Calculated properties

crystal; symmetry; functional; remark; result; measured
SnSiO4; C2, #5; SevenNet-0 (machine-learned potential); -; "G_Hill 18.52 GPa; Young's modulus (Voigt–Reuss–Hill average) 46.34 GPa; frequency of the highest optical mode at Γ in the computed cell 1011 cm-1; νH 0.251; polycrystalline longitudinal elastic wave velocity vl 4.301 km/s; speed of sound (shear waves, polycrystal) 2.479 km/s"; -
In4Ga4As4BiSb3; R3m, #160; PET-OMat-S (machine-learned potential); -; "G_Hill 25.26 GPa; Young's modulus (Voigt–Reuss–Hill average) 63.64 GPa; C11 83.96 GPa; C12 29.35 GPa; C13 20.02 GPa; C33 90.74 GPa"; -
Sc2TiSiO7; Cm; GGA-PBEsol; -; "G_Hill 58.05 GPa; Young's modulus (Voigt–Reuss–Hill average) 153.9 GPa; νH 0.326; polycrystalline longitudinal elastic wave velocity vl 8.072 km/s; speed of sound (shear waves, polycrystal) 4.106 km/s"; -
OsCaSrH6; F-43m, #216; PW91; -; "G_Hill 33.99 GPa; Young's modulus (Voigt–Reuss–Hill average) 84.52 GPa; frequency of the highest optical mode at Γ in the computed cell 1899 cm-1; ΔE_mix vs. Fm-3m Sr2OsH6 and Fm-3m Ca2OsH6 11.78 meV per atom; νH 0.243; polycrystalline longitudinal elastic wave velocity vl 4.396 km/s"; -
CdPbSeTe; R3m, #160; DFT-LDA; -; "G_Hill 24.84 GPa; Young's modulus (Voigt–Reuss–Hill average) 65.46 GPa; C11 92.97 GPa; C12 42.16 GPa; C13 46.85 GPa"; -
IrMoO4; P2_1/c, #14; PET-OMat-S (machine-learned potential); -; "G_Hill 85.42 GPa; Young's modulus (Voigt–Reuss–Hill average) 227.1 GPa; frequency of the highest optical mode at Γ in the computed cell 659.7 cm-1; νH 0.329; polycrystalline longitudinal elastic wave velocity vl 6.271 km/s; speed of sound (shear waves, polycrystal) 3.165 km/s"; -
β-tin telluride; -; GGA-PBE; -; "G_Hill 30.30 GPa; Young's modulus (Voigt–Reuss–Hill average) 72.98 GPa; C11 118.4 GPa; C12 2.42 GPa; C44 19.01 GPa"; shear modulus 20.8 GPa (isotropic average of measured elastic constants), Young's modulus 51.2 GPa (ultrasonic pulse echo), C11 112.5 GPa (298 K), C12 2.1 GPa (cubic, 293 K), C44 11.72 GPa (298 K)
Sn3Si5; Pm, #6; GFN1-xTB (tight binding); -; "G_Hill 27.89 GPa; Young's modulus (Voigt–Reuss–Hill average) 74.32 GPa"; -
In7AlP2As6; Pm; MACE-MPA-0 (machine-learned potential); -; "G_Hill 23.78 GPa; Young's modulus (Voigt–Reuss–Hill average) 62.87 GPa"; -
WMo2GeSi5; Cm, #8; PET-OMAD-S (machine-learned potential); -; "G_Hill 155.9 GPa; Young's modulus (Voigt–Reuss–Hill average) 371.6 GPa; frequency of the highest optical mode at Γ in the computed cell 416.2 cm-1; ΔE_mix vs. Cm W3GeSi5 and Cm Mo3GeSi5 -4.779 meV per atom"; -
Na9Sb2P; Immm, #71; GGA-PBEsol; -; "G_Hill 13.47 GPa; Young's modulus (Voigt–Reuss–Hill average) 33.86 GPa; frequency of the highest optical mode at Γ in the computed cell 226.2 cm-1; ΔE_mix vs. Fm-3m Na3P and Fm-3m Na3Sb 1.880 meV per atom; νH 0.257; polycrystalline longitudinal elastic wave velocity vl 3.868 km/s"; -
AlIn2GaTeSe3; Cm; PET-OMAD-S+D3(BJ) (machine-learned potential); -; "G_Hill 18.43 GPa; Young's modulus (Voigt–Reuss–Hill average) 46.94 GPa; frequency of the highest optical mode at Γ in the computed cell 358.7 cm-1; ΔE_mix vs. Cm In3GaTeSe3 and Cm Al3GaTeSe3 10.47 meV per atom"; -
Al3N2P; P3m1, #156; SevenNet-0 (machine-learned potential); -; "G_Hill 50.91 GPa; Young's modulus (Voigt–Reuss–Hill average) 134.7 GPa; C11 182.5 GPa; C12 66.65 GPa; C13 96.01 GPa; C33 304.3 GPa"; -
MnPbCl2I2; P2/m, #10; MACE-MPA-0+D3(BJ) (machine-learned potential); -; "G_Hill 9.90 GPa; Young's modulus (Voigt–Reuss–Hill average) 25.05 GPa; νH 0.265"; -
Hg3Ag3ScZr; Pm, #6; MACE-MPA-0 (machine-learned potential); -; "G_Hill 23.99 GPa; Young's modulus (Voigt–Reuss–Hill average) 64.46 GPa; frequency of the highest optical mode at Γ in the computed cell 153.6 cm-1; ΔE_mix vs. P-6m2 ZrScHg6 and P-6m2 ZrScAg6 -26.17 meV per atom; νH 0.343; polycrystalline longitudinal elastic wave velocity vl 3.053 km/s"; -
In6As5P; Cm; GGA-PBE; doubtful; "G_Hill 21.76 GPa; Young's modulus (Voigt–Reuss–Hill average) 57.05 GPa; νH 0.310; theoretical Vickers hardness (Hv, empirical model) 3.286 GPa; polycrystalline longitudinal elastic wave velocity vl 3.898 km/s; speed of sound (shear waves, polycrystal) 2.043 km/s"; -
W3Fe; Fm-3m, #225; MACE-MPA-0 (machine-learned potential); -; "G_Hill 99.28 GPa; Young's modulus (Voigt–Reuss–Hill average) 265.8 GPa; C11 382.1 GPa; C12 221.5 GPa; C44 114.4 GPa; νH 0.339"; -
Sn5SiGe6; P31m; GFN1-xTB (tight binding); -; "G_Hill 25.67 GPa; Young's modulus (Voigt–Reuss–Hill average) 68.38 GPa; frequency of the highest optical mode at Γ in the computed cell 343.9 cm-1; ΔE_mix vs. P63mc SiGe and P63mc SnGe -24.30 meV per atom; νH 0.332; theoretical Vickers hardness (Hv, empirical model) 3.877 GPa"; -
V2ScK2CsO8; P-3m1, #164; CHGNet 0.3.0 (machine-learned potential); -; "G_Hill 22.78 GPa; Young's modulus (Voigt–Reuss–Hill average) 58.33 GPa; C11 94.35 GPa; C12 40.51 GPa; C13 25.20 GPa; C33 52.02 GPa"; -
Ga3ScO6; R-3, #148; GGA-PBEsol; -; "G_Hill 84.27 GPa; Young's modulus (Voigt–Reuss–Hill average) 217.3 GPa; C11 352.4 GPa; C12 140.4 GPa; C13 87.16 GPa; C33 249.4 GPa"; -
K2Rb2OBr2; Imm2, #44; GGA-PBE; -; "G_Hill 7.31 GPa; Young's modulus (Voigt–Reuss–Hill average) 18.72 GPa; νH 0.280"; -
Ta2VB6; R-3m; GGA-PBE; -; "G_Hill 213.3 GPa; Young's modulus (Voigt–Reuss–Hill average) 515.3 GPa; frequency of the highest optical mode at Γ in the computed cell 859.4 cm-1; ΔE_mix vs. P6/mmm VB2 and P6/mmm TaB2 9.721 meV per atom; νH 0.208; polycrystalline longitudinal elastic wave velocity vl 7.616 km/s"; -
AlGaIn2Sb4; Cm, #8; PET-OMAD-S+D3(BJ) (machine-learned potential); -; "G_Hill 22.49 GPa; Young's modulus (Voigt–Reuss–Hill average) 58.65 GPa; νH 0.304; theoretical Vickers hardness (Hv, empirical model) 3.395 GPa; polycrystalline longitudinal elastic wave velocity vl 3.797 km/s; speed of sound (shear waves, polycrystal) 2.014 km/s"; -
In4ZnMgO8; F-43m, #216; r²SCAN; -; "G_Hill 64.56 GPa; Young's modulus (Voigt–Reuss–Hill average) 169.7 GPa; ΔE_mix vs. Fd-3m MgIn2O4 and Fd-3m ZnIn2O4 -0.912 meV per atom; νH 0.314; polycrystalline longitudinal elastic wave velocity vl 6.149 km/s; speed of sound (shear waves, polycrystal) 3.200 km/s"; -